Calculated properties

| formula | symmetry | case | method | result | expt. |
|---|---|---|---|---|---|
| tetragonal Sc₂AlN₃ | I4/mmm | uniaxial strain ∥ [001]: +3% | PBE0 | calculated lowest direct band-gap energy E_dir 2.237 eV | - |
| nickeline (nickel arsenide) | - | uniaxial strain ∥ [0001]: -0.75% | optB88-vdW | DOS within ~0.2 eV of E_F 0.617 states/eV per atom; mean Fermi speed 5.444 10⁵ m/s; strain energy per atom 0.449 meV atom⁻¹; σ_uniaxial (tensile > 0) -1.270 GPa | - |
| cubic LuIn₃ | Pm3̄m | - | GGA-PBEsol | V/N 23.2 Å^3/atom | volume 23.59 Å³/atom (diffraction) |
| tetragonal ordered In₀.₅Ga₀.₅N | P4̄m2 | uniaxial strain ∥ [001]: +2.4% | GGA-PBEsol | modulus of rigidity (Hill average) 73.09 GPa; E_Hill 189.4 GPa; second-order elastic constant C11 280.0 GPa; second-order elastic constant C12 54.40 GPa; second-order elastic constant C13 122.8 GPa | - |